Simulation summary

[DFT-r2SCAN] lanthanum borate (LaBO3) (P213, cubic): cell volume per atom = 14.1 Å3/atom; vs measured: LaBO3 (Pnma): volume 12.39 Å³/atom (296 K, diffraction)
[DFT-HSE06] actinium sulfide (Ac2S3) (Pnma, orthorhombic): cell volume per atom = 27.6 Å3/atom